Simulation summary

compound & space group & system & theory & remark & result & experimental value \\
\hline
GeTi$_{2}$O$_{6}$ & C222, #21 & - & rigid-ion Morse (force field) & - & frequency of the lowest Γ-point optical mode (negative values denote imaginary frequencies) 13.30 1/cm & - \\
barium tin titanium oxide Ba$_{2}$SnTiO$_{6}$ & P4/mmm, #123 & - & DFT (PBEsol) & - & formation energy -2.80 eV per atom & - \\
octalithium plumbate (Li$_{8}$PbO$_{6}$) & R-3, #148 & - & WC & - & theoretical band gap 2.51 eV & - \\
GaS & I4/mcm & - & WC & doubtful: it includes the strain energy of another functional's geometry & formation energy -0.49 eV per atom & GaS (P63/mmc): formation enthalpy -209.2 kJ/mol (298 K) \\
indium pyrosilicate (In$_{2}$Si$_{2}$O$_{7}$) & Fd-3m, #227 & pressurized to 6 GPa & r2SCAN meta-GGA & - & average electron effective mass 0.31 m0 & - \\
CoNiGeSi & Pmc2$_{1}$, #26 & - & DFT (PBEsol) & - & unit cell dimension a 3.227 Å; unit-cell parameter b 5.810 Å; unit cell dimension c 5.219 Å; density 7.412 g/cc; mean NN distance 2.281 Å; distance from cobalt to the closest atom in its first coordination shell 2.291 Å & - \\
2H-SnS2 & P-3m1 & -1% biaxial strain in the (0001) plane & MACE-MPA-0+D3(BJ) (machine-learned potential) & - & E$_{strain}$ 2.572 meV/atom; direction-averaged in-plane stress σ$_{ip}$ (positive for tension) -1.889 GPa & - \\
Rb$_{2}$EuIn$_{7}$ intermetallic & Cmcm, #63 & - & PBE+U & - & largest on-site spin moment 6.760 μB & - \\
GeZnSnO4 & Pmma & - & MACE-MPA-0 (machine-learned potential) & - & cell volume per atom 13.5 Å³ per atom & - \\
cristobalite-type boron orthophosphate & - & +1% axial strain along [100] at fixed cross-section & MACE-MPA-0 (machine-learned potential) & - & E$_{strain}$ 0.532 meV/atom; uniaxial stress σ (positive in tension) 1.550 GPa & - \\
rhombohedral caesium germanium iodide & - & (11-20) biaxial strain, ε = -1% & DFT (PBEsol) & - & unit cell dimension a 8.222 Å; unit cell dimension c 10.40 Å; density 4.758 g/cc; mean NN distance 3.033 Å; distance from iodine to the closest atom in its first coordination shell 2.763 Å; longest I–neighbour distance in the first coordination sphere 2.767 Å & unstrained CsGeI3 (R3m): a = 8.358, c = 10.61 Å (293 K, diffraction) \\
O3-type sodium thiochromite & R-3m, #166 & - & DFT (PBE) & - & largest on-site spin moment 2.930 μB & ordered moment 3 μB (O3-type layered, rhombohedral, for Cr, quoted experimental value) \\
tantalum molybdenum silicide Ta$_{3}$MoSi$_{4}$ & Pm, #6 & - & PET-OMat-S (machine-learned potential) & without LO-TO splitting & highest-frequency Γ mode without LO–TO splitting 435 1/cm & - \\
titanium chromium boride Ti$_{2}$CrB$_{2}$ & P4/mbm, #127 & - & DFT (PBE) & - & cell volume per atom 10.7 Å³ per atom & - \\
Cs$_{4}$SnTeS$_{3}$ & Cm, #8 & Cm site ordering, fraction of unlike pairs = 50% & MACE-MPA-0 (machine-learned potential) & - & cell volume per atom 46.6 Å³ per atom & - \\
yttrium iron oxide Y$_{3}$FeO$_{6}$ & Cmc2$_{1}$, #36 & - & PBE+U & - & magnetic moment per atom 0.50 μB/atom & - \\